DFT results

Hf2ZrS2Se4, atomically thin sheet, in-plane uniaxial ε = +2.25%, ⊥ shortest lattice translation by r²SCAN → in-plane transverse strain -0.443 %
cubic Ti2C, under biaxial strain of +1.6% in the (110) plane, other dimensions fixed by GFN1-xTB (tight binding) → E_strained − E_unstrained 10.41 meV/atom, average of the two in-plane principal stresses (tension taken as positive) 6.863 GPa
ZrSi2O6 in C2, #5, uniaxial strain ε = +2% along [100] by GLLB-SC (remark: doubtful) → harmonic mean of the directional hole effective masses 3.052 mₑ
AgCrTe2 in R3m by r²SCAN+rVV10 → net magnetization 0.8 Bohr magnetons per atom
VCl in Fm-3m, #225 by r²SCAN (remark: not the ground state) → density ρ 3.778 g/cm3, mean NN distance 2.668 Å, cell length a 5.336 Å, average nearest-neighbor distance at the 6-coordinate Cl site 2.668 Å
sphalerite ZnTe, under biaxial strain of +2.4% in the (001) plane, other dimensions fixed by PET-OMat-S (machine-learned potential) (remark: without LO-TO splitting) → ω_max(Γ) 153 cm-1 [observed: unstrained ZnTe (zinc blende, F-43m): highest zone-centre phonon = 177 cm⁻¹ (single crystal, 300 K, off-resonance Raman)]
Ba2LaNbO6 in C2/m, #12 by HSE03 → theoretical electronic band gap 4.3 eV
Mg2MnZnO4 in P4mm, #99 by AM05 (remark: not the ground state) → N(E) within ~0.2 eV of EF 0.069 states/eV per atom, spin polarization around the Fermi energy 25.31 %, largest on-site spin moment 4.249 μ_B
ordered In0.75Ga0.25N in P3m1, #156, -2% biaxial strain parallel to (0001) by PBE → E_strained − E_unstrained 9.981 meV/atom, average of the two in-plane principal stresses (tension taken as positive) -5.338 GPa
LaNbO4 in Cmmm, #65 by HSEsol → theoretical smallest valence-to-conduction band gap at the same k-point 3.912 eV [observed: LaNbO4 (monoclinic fergusonite, C2/c): band gap = 4.35 eV (powder, UV-vis diffuse reflectance)]
Cu5FBr4 in I4/mmm, #139 by rVV10 → N(E) within ~0.2 eV of EF 0.094 states/eV per atom
Ti2NbTaSi8 in Pmm2, #25 by LDA → theoretical electronic band gap 0.0 eV